Calculated properties

Experiment gives ZnSiP2 (chalcopyrite, I-42d) a band gap of 2.1 eV (earlier experiments on single crystals). At the hybrid DFT (HSE06) level, a ruthenium dopant on a silicon site (Ru_{Si}) in chalcopyrite zinc silicon phosphide [I-42d, no. 122] (6.25% Ru-doped) shows a calculated largest eigenvalue gap in the neighborhood of the Fermi level of 1.669 eV and a calculated energy separation between the highest filled and lowest empty states of 1.669 eV.